TiMoCu (No. 129); PBEsol (remark: without LO-TO splitting); top optical phonon: 290 cm⁻¹
Ga4P2AsSb (No. 156), -2% uniaxial strain along [1-100]; GFN1-xTB (tight binding) (remark: without LO-TO splitting); top optical phonon: 334 cm⁻¹
LaPd5Al2 (No. 139); HSE06 (remark: without LO-TO splitting); top optical phonon: 322 cm⁻¹
BAl4As5 (No. 82); r2SCAN (remark: without LO-TO splitting); top optical phonon: 554 cm⁻¹
NaBeSb (No. 129); PBEsol (remark: without LO-TO splitting); top optical phonon: 469 cm⁻¹
MgYPd2 (No. 123); HSE06 (remark: without LO-TO splitting); top optical phonon: 272 cm⁻¹
BeZn3Se3Te (No. 160); PET-MAD-S 1.6 (machine-learned potential) (remark: without LO-TO splitting); top optical phonon: 486 cm⁻¹
CaTiIrIn (No. 216); PET-OMat-S (machine-learned potential) (remark: without LO-TO splitting); top optical phonon: 253 cm⁻¹
LaIrAu (P-6m2); PET-OMat-S (machine-learned potential) (remark: without LO-TO splitting); top optical phonon: 166 cm⁻¹
FeRhSi2 (P4/mmm), on the lattice of FeCoSi2; HSE06 (remark: without LO-TO splitting); top optical phonon: 440 cm⁻¹
Y2AsO2 (No. 139); SevenNet-l3i5 (machine-learned potential) (remark: without LO-TO splitting); top optical phonon: 551 cm⁻¹
ordered GeAs0.25P0.75 (No. 107), at 3 GPa; MACE-MPA-0 (machine-learned potential) (remark: without LO-TO splitting); top optical phonon: 305 cm⁻¹
BaSr2CaO4 (No. 65); r2SCAN (remark: without LO-TO splitting); top optical phonon: 436 cm⁻¹
KLiO (No. 216); r2SCAN (remark: without LO-TO splitting); top optical phonon: 311 cm⁻¹
BaSrPH (No. 186); PBEsol (remark: without LO-TO splitting); top optical phonon: 910 cm⁻¹
InAl3P2As2 (No. 115), +1% uniaxial strain along [110]; PBEsol (remark: without LO-TO splitting); top optical phonon: 415 cm⁻¹
Mg4Mn4Si3Ge (No. 107), +1% uniaxial strain along [110]; PET-OMat-S (machine-learned potential) (remark: not the ground state; without LO-TO splitting); top optical phonon: 358 cm⁻¹
Mg3Au2Cu (No. 65), on the lattice of Mg3Ir2Cu; PBEsol (remark: without LO-TO splitting); top optical phonon: 349 cm⁻¹
1T-NbTe2 (P-3m1), +1.5% uniaxial strain along [11-20]; r2SCAN+D3(BJ) (remark: without LO-TO splitting); top optical phonon: 262 cm⁻¹ [observed: unstrained NbTe2 (monoclinic distorted 1T, C2/m): highest zone-centre phonon = 254.1 cm⁻¹ (Raman spectroscopy)]
Pd4SnBi (F-43m); rev-vdW-DF2 (remark: without LO-TO splitting); top optical phonon: 272 cm⁻¹
BaCdOSe (No. 186), +0.75% biaxial strain in the (0001) plane; PBEsol (remark: without LO-TO splitting); top optical phonon: 497 cm⁻¹
Ta3NbRh4In2 (No. 38); r2SCAN (remark: without LO-TO splitting); top optical phonon: 243 cm⁻¹
CsTiO6I (No. 149), -1% biaxial strain in the (0001) plane; r2SCAN (remark: without LO-TO splitting); top optical phonon: 701 cm⁻¹
In4Al4NAs7 (R3m), at 1 GPa; r2SCAN (remark: without LO-TO splitting); top optical phonon: 712 cm⁻¹